Calculated properties

| compound | symmetry | system | functional | remark | result | experiment |
|---|---|---|---|---|---|---|
| Ag2Cd3Sn | C2/m | - | rSCAN | - | density of states N(E) averaged over approximately E_F ± 0.2 eV 0.307 states/eV per atom | - |
| Fe4ReV | F-43m | - | PBEsol | - | net magnetic moment μ 0.6 μ_B/atom | - |
| tetragonal CHN | - | at 2 GPa | r²SCAN+rVV10 | - | conduction-band effective mass 1.27 mₑ | - |
| MnBiO3 | Pm-3m | - | LDA | - | net magnetic moment μ 0.7 μ_B/atom | MnBiO3 (monoclinic distorted perovskite, C2/c): saturation moment per atom 0.784 μB (magnetization) |
| CuMnO2 | P-1 | -2% uniaxial strain along [100] | r2SCAN | - | net magnetic moment μ 0.0 μ_B/atom | - |
| Ru2In3Pb | Pmma | - | r2SCAN | - | calculated density 9.618 g/cc; average nearest-neighbor distance 2.763 Å; a-axis lattice constant 6.494 Å; lattice parameter b 6.178 Å; c 6.487 Å | - |
| CaPdSn | P21/c | - | MACE-MPA-0 (machine-learned potential) | - | atomic volume 24 Å3/atom | - |
| Mg2CdS2Te | P3m1 | - | HSE06 | doubtful: it includes the strain energy of another functional's geometry | formation enthalpy -1.0 eV/atom | - |
| GaIn2Sb3 | C2/m | Immm order | HSE12s | - | theoretical bandgap energy 0.0 eV | - |
| Ti4CrMoFe2 | P4/mmm | - | PBEsol | without LO-TO splitting | highest-frequency Γ mode without LO–TO splitting 332 cm^-1 | - |
| TaW7 | C2/m | - | r2SCAN | - | atomic volume 16 Å3/atom | - |
| CdHgSe4Sn2 | P2/m | - | PET-OMat-S (machine-learned potential) | - | lowest ω_opt(Γ) (< 0 if imaginary) 28.63 cm^-1 | - |
| C20H8S2 | P21/c | at 4.5 GPa | PET-OMAD-S+D3(BJ) (machine-learned potential) | without LO-TO splitting | highest-frequency Γ mode without LO–TO splitting 3157 cm^-1 | - |
| C3H9Br2ITe | C2/c | - | HSE06 | - | atomic volume 18 Å3/atom | - |
| AlBGaSb3 | Cm | - | PBEsol | - | lowest ω_opt(Γ) (< 0 if imaginary) 53.23 cm^-1 | - |
| Mg2RhAl3 | R-3m | at 10 GPa | WC | - | density of states N(E) averaged over approximately E_F ± 0.2 eV 0.310 states/eV per atom | - |
| chalcopyrite magnesium silicon nitride | - | +2.4% biaxial strain in the (001) plane | HSE06@PBE | - | theoretical bandgap energy 4.9 eV | unstrained MgSiN2 (wurtzite-type superstructure, orthorhombic, Pna21): band gap 5.6 eV (powder, X-ray absorption and emission spectroscopy) |
| BaCu2Pt3 | P6/mmm | - | HSE06 | - | atomic volume 18 Å3/atom | - |
| AsGaN4Sb4 | I-4m2 | - | r2SCAN | - | optical reflectivity at a wavelength of 589 nm 37.40 %; 589 nm refractive index 2.688; absorption index k at 193 nm 1.720 | - |
| Sc4TiMnCo6 | P-3m1 | - | BEEF-vdW | doubtful: it includes the strain energy of another functional's geometry | formation enthalpy -0.3 eV/atom | - |
| La4NiO8 | Cmmm | - | r²SCAN+rVV10 | - | atomic volume 14 Å3/atom | - |
| Au3Ga | R3 | - | r2SCAN | - | density of states N(E) averaged over approximately E_F ± 0.4 eV 0.219 states/eV per atom | - |
| Mo2NbPt2Si6 | Cm | - | HSE06 | - | theoretical bandgap energy 0.0 eV | - |
| oxygen | Cmcm | - | HSE06+BSE | - | median of the energy distribution of optical transitions 0.706 eV | - |
| Co2W | Fd-3m | - | PET-OMat-S (machine-learned potential) | - | speed of sound (longitudinal, polycrystalline) 5.307 km s⁻¹; transverse elastic wave velocity in the polycrystal 2.933 km s⁻¹; Θ_D (elastic) 425.0 K | - |
| gallium niobate | C2/m | +3% biaxial strain in the (001) plane | PBEsol | doubtful | harmonic average of the effective mass of holes over crystal directions 2.898 mₑ | - |
| Na2TlNbO4 | I-42m | +2% biaxial strain in the (110) plane, other dimensions held | LDA | - | harmonic average of the effective mass of holes over crystal directions 2.124 mₑ; E(ε) − E(0) 4.024 meV/atom; average in-plane normal stress (+ tensile, − compressive) 1.982 GPa | - |
| silver tantalate | Pm-3m | - | DD-r²SCANH | - | theoretical bandgap energy 3.6 eV | - |
| Cu5Fe | Cmmm | - | HSE06 | - | density of states N(E) averaged over approximately E_F ± 0.2 eV 0.262 states/eV per atom; spin polarization P close to the Fermi level -13.61 %; largest on-site spin moment 3.500 μB | - |
| MgS2Zn | Pmc21 | -3.6% uniaxial strain along [010] | HSE06 | - | atomic volume 21 Å3/atom | - |
| CaIrFeP2 | I-4m2 | - | r²SCAN+SOC | - | density of states N(E) averaged over approximately E_F ± 0.2 eV 0.328 states/eV per atom | - |
| Ba2GeMg6Si2 | Amm2 | - | LDA | - | density of states N(E) averaged over approximately E_F ± 0.4 eV 0.387 states/eV per atom | - |